Computed values

With HSE, we obtain for niobium-site calcium in fergusonite YNbO₄ (1 of 8 replaced) a theoretical widest gap near the Fermi level of 2.752 eV, a theoretical gap between filled and empty levels of 0.153 eV, a net spin moment of the cell of 3 μB and a largest spin moment on one atom of 0.761 μB. Experimentally, undoped YNbO4 (monoclinic fergusonite, C2/c) has a band gap of 4.55 eV (powder, UV-vis diffuse reflectance). Calculations on a neutral vacancy on the titanium sublattice in O4 Pb1 Ti1 (space group No. 109) (24-site supercell) with GGA-PBEsol (remark: doubtful) yield a theoretical widest gap near the Fermi level of 0.349 eV. With HISS, we obtain for ordered In₀.₈₇₅Al₀.₁₂₅P₀.₅As₀.₅ (space group No. 35) a theoretical widest gap near the Fermi level of 1.457 eV and a theoretical gap between filled and empty levels of 1.457 eV. Calculations on Al substituting for Re in K4Re2OCl10 (space group Fmmm) (1 in 4) with HSE (remark: not the ground state; doubtful) yield a theoretical widest gap near the Fermi level of 1.314 eV and a theoretical gap between filled and empty levels of 1.314 eV. With DD-RSH-CAM, we obtain for neutral interstitial xenon in I (space group No. 13) (32-site supercell) a theoretical widest gap near the Fermi level of 0.990 eV and a theoretical gap between filled and empty levels of 0.990 eV. Measurements on undoped I (Cmce) find a band gap of 1.3 eV. Calculations on antimony-site germanium in Cl6 K1 Mg1 Sb1 (space group No. 149) (doped with 16.7% germanium) with HSE yield a theoretical widest gap near the Fermi level of 2.317 eV, a theoretical gap between filled and empty levels of 1.095 eV, a net spin moment of the cell of 1 μB and a largest spin moment on one atom of 0.295 μB. Calculations on Cl1 H2 Lu1 O2 (space group No. 62) with TASK yield a theoretical widest gap near the Fermi level of 6.717 eV and a theoretical gap between filled and empty levels of 6.717 eV. Calculations on neutral interstitial hydrogen in Cu2 Hg1 I4 (space group No. 111) (28-site supercell) with HSE yield a theoretical widest gap near the Fermi level of 1.224 eV, a theoretical gap between filled and empty levels of 1.224 eV, a net spin moment of the cell of 1 μB and a largest spin moment on one atom of 0.222 μB. Experimentally, Cu2 Hg1 I4 (I-42m) has a band gap of 1.96 eV (film, optical measurement).